DFT results

At the PBEsol level, Rh5Pt in #123 shows a V/N of 14 Å³ per atom. According to r2SCAN+D3(BJ)-ATM, ordered AlP0.5Sb0.5 in #26 (-1.2% strain applied along the [001] axis) has a softest optical mode frequency at q = 0 (negative if unstable) of 56.29 cm^-1. According to mBEEF, CsKBe2Br6 in Cm (-0.75% biaxial strain in the (100) plane) has a V/N of 33 Å³ per atom. According to PBEsol, FeCo2AlC in P4/mmm has an E_f of -0.3 eV atom⁻¹. According to HSEsol, ordered Ge0.625Si0.375 in #160 (-1.2% strain applied along the [11-20] axis) has a V/N of 21 Å³ per atom. At the SCAN level, Ga2AlP2As in #119 (external pressure of 1 GPa) shows a V/N of 21 Å³ per atom. According to PBEsol, NbPt2Ag in #123 has a near-Fermi-level density of states (DOS, window half-width ≈ 0.2 eV) of 0.706 states/eV per atom, an avg. Fermi velocity vF of 3.758 10⁵ m/s, an elastic stiffness c11 of 248.6 GPa, an elastic stiffness c12 of 258.0 GPa, an elastic stiffness c13 of 150.7 GPa and an elastic stiffness c33 of 372.1 GPa. According to HSE06, K2ZnTe2 in Ibam has a V/N of 36 Å³ per atom. According to HSE06+D3(BJ), Zr2TiS3H3Br3 in #8 has a V/N of 16 Å³ per atom. At the HISS level, WPtRh in P4/nmm shows an elastic stiffness c33 of 482.1 GPa, an elastic stiffness c44 of 98.10 GPa, a Voigt-Reuss-Hill Poisson ratio ν_VRH of 0.330, a polycrystalline longitudinal sound velocity of 5.042 km/s, a transverse sound velocity vt of the polycrystalline aggregate of 2.541 km/s and a Debye temperature from elastic constants of 346.4 K. At the r2SCAN+SOC level, ordered TlCd0.5Zn0.5F3 in #123 (remark: doubtful) shows a direction-averaged hole mass mh (harmonic mean) of 0.916 m_e. At the PBEsol level, NbV2Mo3 in C2/m shows a computed energy band gap of 0.0 eV. According to r²SCAN, Sr3S2Se in #164 has a Debye temperature from elastic constants of 313.8 K. According to PBEsol, RbMg2BO3Br2 in #155 has a Debye temperature from elastic constants of 244.0 K. According to PET-OMAD-S (machine-learned potential), ordered Sn0.125Ge0.125Si0.75 in #111 ((001)-plane biaxial strain: -1.2%) has a softest optical mode frequency at q = 0 (negative if unstable) of 68.69 cm^-1. At the rev-vdW-DF2 level, trigonal Se in P3121 (+4.5% biaxial strain in the (0001) plane) shows a computed direct band gap of 0.941 eV. In the lab, unstrained Se (P3221) shows a smallest direct gap of 1.95 eV (at an unstated temperature).